Calculated properties

ordered Mg$_{0.2}$Cd$_{0.8}$S(11-20) surface [R3m, rhombohedral], slab thickness = 8.2 Å | DFT (LDA) | EA: 4.17 eV
CdZn2SeTe2 [I-4m2], neutral Zn-on-Cd antisite, 30-atom cell | DFT-PBEsol | calculated widest DOS gap near the Fermi level E$_{F}$: 0.765 eV | calculated E$_{gap}$ (HOMO-LUMO): 0.765 eV
Rb$_{2}$AgNbS$_{4}$(100) surface [Fddd, orthorhombic], slab thickness = 7.3 Å | DFT-r2SCAN | workfunction: 3.82 eV
tetragonal LaVO4 [I41/amd] | DFT (LDA) | calculated widest DOS gap near the Fermi level E$_{F}$: 2.940 eV | calculated E$_{gap}$ (HOMO-LUMO): 2.940 eV [experiment: LaVO4 (P21/c): optical gap 3.4 eV (roughly, from a Tauc plot that assumes an indirect gap, at room temperature, by diffuse reflectance, on a polycrystal)]
Th2S3-type titanium sesquioxide, hafnium dopant on a titanium site (site 2 of 2), 12.5% Hf-doped | LMBJ (remark: doubtful) | calculated E$_{gap}$ (HOMO-LUMO): 0.374 eV
Nb$_{2}$CuAl$_{3}$ [P6$_{3}$/mmc, hexagonal] | PET-OMat-S (machine-learned potential) | Voigt–Reuss–Hill shear modulus: 99.04 GPa | Hill-averaged Young's modulus: 241.0 GPa | elastic constant C$_{11}$: 277.2 GPa | elastic constant C$_{12}$: 65.05 GPa | elastic constant C$_{13}$: 76.30 GPa | elastic constant C$_{33}$: 287.4 GPa
h-tungsten(VI) oxide [P6$_{3}$/mcm, hexagonal], chlorine dopant on an oxygen site (next to 1 W), 1/18 substitution | DFT-r2SCAN | lattice constant a: 7.450 Å | c lattice constant: 7.509 Å | mean nearest-neighbor distance d$_{NN}$ of the dopant site: 2.454 Å | ΔV/V (per-atom volumes): 4.043 %
PtPdTe3S [P3m1], sheet, 1 layer | r²SCAN+D3(BJ) | cleavage energy: 0.89 J m⁻²
HfTiGe [P4/nmm], Zr substituting for Hf, 1 in 8 | DFT-PBEsol | energy of substitution: -0.21 eV
LiSrCrF$_{6}$ [P312, trigonal], neutral chromium self-interstitial, 27-atom host supercell | DFT-PBEsol (remark: doubtful) | calculated widest DOS gap near the Fermi level E$_{F}$: 0.443 eV
ordered YNiAl$_{1.5}$Ga$_{0.5}$ [Cm, monoclinic] | DFT-r2SCAN | formation enthalpy: -0.70 eV atom⁻¹
FrVTe$_{2}$(001) surface [C2/c, monoclinic], slab thickness = 5.6 Å | DFT-r2SCAN | magnetization M: 0.50 μB per atom
TaNb$_{2}$Mo$_{7}$W [Cm, monoclinic] | r²SCAN+rVV10 (remark: doubtful: it includes the strain energy of another functional's geometry) | formation enthalpy: -0.10 eV atom⁻¹
Mg$_{2}$AgGaS$_{4}$ [I-42m, tetragonal], phosphorus dopant on a sulfur site, 1/16 substitution | DFT-HSE06 | calculated widest DOS gap near the Fermi level E$_{F}$: 1.543 eV | calculated E$_{gap}$ (HOMO-LUMO): 1.130 eV | total spin moment per cell: 1 μ_B | largest local spin magnetic moment μ$_{spin}$: 0.274 μ_B
Hf$_{4}$TaSe$_{5}$Te$_{5}$ [P3m1, trigonal], neutral missing tellurium atom (site 3 of 5), 45-atom host supercell | rVV10 (remark: doubtful: the cells may differ in a second way, such as a distortion that only some of them made, so their differences needn't come from the stated change) | electronic density of states near the Fermi level (within about 0.4 eV): 0.393 states/eV per atom
CrIr2Rh [Ama2], (010) surface, 9.3 Å film | DFT-PBEsol | magnetization M: 0.18 μB per atom
Ca$_{4}$RuO$_{6}$ [R-3c, rhombohedral] | DFT-PBEsol | cell volume per atom: 12.5 A^3/atom
YMn2B2 [I4/mmm], (100) surface, film thickness 6.9 Å | DFT-PBEsol | electronic density of states near the Fermi level (within about 0.2 eV): 0.905 states/eV per atom | spin polarization ratio near the Fermi energy: -8.17 % | largest local spin magnetic moment μ$_{spin}$: 2.668 μ_B
Sc$_{6}$GeSe$_{2}$S$_{3}$(010) surface [C2/m, monoclinic], slab thickness = 5.6 Å | HSEsol | calculated band gap: 0.00 eV
VSnSe$_{4}$ [P-1, triclinic] | HSE06+D3(BJ) | cell volume per atom: 21.6 A^3/atom
WMo$_{2}$O$_{8}$ [P-3m1, trigonal], 2D form, 1-layer | rev-vdW-DF2 | electronic density of states near the Fermi level (within about 0.2 eV): 0.258 states/eV per atom
ordered SnS$_{0.2}$Se$_{0.8}$(100) surface [C2/m, monoclinic], slab thickness = 18.1 Å | DFT-r2SCAN (remark: doubtful: the cells may differ in a second way, such as a distortion that only some of them made, so their differences needn't come from the stated change) | workfunction: 4.37 eV
Na$_{6}$P$_{2}$SbSe$_{7}$ [Cm, monoclinic], middle dopant pair | SevenNet-0+D3(BJ) (machine-learned potential) | E(pair) − E(isolated defects): 0.073 eV
HfTa$_{5}$Mo$_{4}$ [P4/mmm, tetragonal] | DFT-PBEsol | lowest ω$_{opt}$(Γ) (< 0 if imaginary): 36.36 cm-1
Ti$_{5}$Rh$_{4}$Pt(101) surface [P4/mmm, tetragonal], slab thickness = 5.7 Å | r²SCAN+SOC | electronic density of states near the Fermi level (within about 0.2 eV): 1.113 states/eV per atom
Mo$_{2}$Ir$_{3}$Rh$_{3}$ [P-6m2, hexagonal], copper dopant on an iridium site, 1/9 substitution | DFT-r2SCAN | energy of substitution: 1.05 eV
Ga$_{2}$AlN$_{2}$P(100) surface [Imm2, orthorhombic], slab thickness = 10.2 Å | DFT-HSE06 | ionisation energy: 6.00 eV
WCo$_{3}$(100) surface [Pmmn, orthorhombic], slab thickness = 8.1 Å | DFT-r2SCAN | workfunction: 5.00 eV
ZrSnS4 [C2/c] | rev-vdW-DF2 | directionally averaged hole effective mass (harmonic mean): 0.644 m₀
CuGePS [R3m] | DFT-PBEsol | cell volume per atom: 18.4 A^3/atom
Pb7S2Se5 [C2/m], neutral Se vacancy (site 1 of 3), 42-atom cell, from the pure elements | vdW-DF3-opt1 (remark: doubtful: it includes the strain energy of another functional's geometry) | defect formation energy: 2.35 eV
Ti$_{4}$N$_{2}$PSb [P-6m2, hexagonal], oxygen dopant on a phosphorus site, 1/4 substitution | DFT-PBEsol | energy of substitution: -1.60 eV